| crystal | symmetry | case | functional | mean atomic volume [A^3/atom] | lab value |
|---|---|---|---|---|---|
| Mg₂NF | I4₁/amd, No. 141 | biaxial ε_∥ = -1%, (110) plane | PET-OMat-S (machine-learned potential) | 11.1 | unstrained Mg2NF (I41/amd): volume = 11.00 Å³/atom (diffraction) |
| Ba₄SiGeS₄Se₄ | Pm, No. 6 | - | DFT (PBEsol) | 27.9 | - |
| Zr2Rh3Si | R-3m | - | PET-OMat-S (machine-learned potential) | 16.1 | - |
| LaCoNiAs2 | I-4m2 | -1% uniaxial strain along [001] | MACE-MPA-0 (machine-learned potential) | 17.2 | - |